First-principles data

strontium oxide SrO, film, in (10-11) orientation,, thickness ≈ 15 Å, Se substituted for the outermost O / HSE12 / computed Eg 2.0 eV
Ru3Ni in P-6m2 / DFT (r2SCAN) / computed Eg 0.0 eV
lanthanum rhodium selenide La₂RhSe in R-3m, rhombohedral, (11-20) face, 6.2 Å thin film / DFT (r2SCAN) / computed Eg 0.0 eV
Mg2Ga2Al3 in C2/m, (100) surface, 14.2 Å film / hybrid DFT (HSE06) / computed Eg 0.0 eV
alpha-cristobalite GeO₂ (101) surface in P4₁2₁2, tetragonal, 12.3 Å thin film / DFT-PBEsol / computed Eg 3.1 eV [lab value: bulk GeO2 (rutile, P42/mnm): band gap 4.68 eV (10 K, optical absorption)]
Pt3Sn4 in C2/m, (001) surface, 16.2 Å film / WC / computed Eg 0.0 eV
LuAlSi in Cmcm, (110) surface, 14.7 Å film / HISS+SOC / computed Eg 0.0 eV
ZnHgSe2 in Cm / hybrid DFT (HSE06) / computed Eg 0.9 eV
AgHg2BSe4 in I-4 / hybrid DFT (HSE06) / computed Eg 0.6 eV
magnesium carbide MgC₂ in P4₂/mnm, tetragonal, (100) face, 11.8 Å thin film / DFT (r2SCAN) / computed Eg 2.4 eV
half-Heusler VRuSb / DFT-PBEsol / computed Eg 0.2 eV
Ga₂Ge₂O₇ (010) surface in C2/m, monoclinic, 8.5 Å thin film / HSE12 / computed Eg 5.2 eV
Y-Ti-Ni compound YTi₂Ni₉ in R-3m, rhombohedral / DFT (r2SCAN) / computed Eg 0.0 eV
La-Zn-Ga compound La₂ZnGa₂ in C2/m, monoclinic / hybrid DFT (HSE06) / computed Eg 0.0 eV
SrPtZn in P-62m / DFT (LDA) / computed Eg 0.0 eV
MgScZrIr in F-43m, (110) surface, 18.8 Å film / HISS / computed Eg 0.0 eV
RbSe3 in P-1 / MS-B86bl / computed Eg 1.4 eV
magnesium scandium gold silicide MgScAu₂Si₂ in P-6m2, hexagonal, (11-20) face, 8.4 Å thin film / r2SCAN+SOC / computed Eg 0.0 eV
Y3Ag2In in P4/mmm, (110) surface, 10.2 Å film / HSE03 / computed Eg 0.0 eV
Ir-Pt-Ni compound IrPt₃Ni₃ in R-3, rhombohedral / hybrid DFT (HSE06) / computed Eg 0.0 eV
CoNiSi in Pnma, (110) surface, 8.8 Å film / HSE03 / computed Eg 0.0 eV
Ga3Al2NP4 in Cm, (010) surface, 5.6 Å film / HISS / computed Eg 1.7 eV
Au6Cu5In, (001) film, about 13 Å thick ({110} on the underlying cubic axes), with Pt for the outermost Au / hybrid DFT (HSE06) / computed Eg 0.0 eV
ordered In₀.₂₅Al₀.₇₅P₀.₅Sb₀.₅ (11-20) surface in R3m, rhombohedral, 8.4 Å thin film / vdW-DF2 / computed Eg 1.2 eV
Ca-Rh compound Ca₂Rh in Fm-3m, cubic / DFT (r2SCAN) / computed Eg 0.0 eV
niobium vanadium antimonide NbVSb₄ in Cm, monoclinic, (010) face, 5.4 Å thin film / DFT-PBEsol / computed Eg 0.0 eV
Ta-Ru-Co compound TaRuCo in P6₃/mmc, hexagonal, (10-10) face, 14.6 Å thin film / DFT (r2SCAN) / computed Eg 0.0 eV
Pb2GeBr6 in C2/m / DFT (LDA) / computed Eg 1.9 eV
Rh-Ni compound Rh₅Ni, film, in (110) orientation,, slab thickness ca. 8 Å, Miller indices {100} in the underlying cubic lattice, Pd substitution at the outermost Ni positions / HISS / computed Eg 0.0 eV
lanthanum copper phosphide LaCu₃P₂ in C2/m, monoclinic / DFT (r2SCAN) / computed Eg 0.0 eV
ZnYInGeN4 in C2 / DFT (r2SCAN) / computed Eg 1.6 eV
In-Sn compound InSn in P-6m2, hexagonal, (11-20) face, 9.7 Å thin film / HSE12 / computed Eg 0.0 eV [lab value: bulk InSn (phase not stated): band gap 0 eV (a metal, no gap)]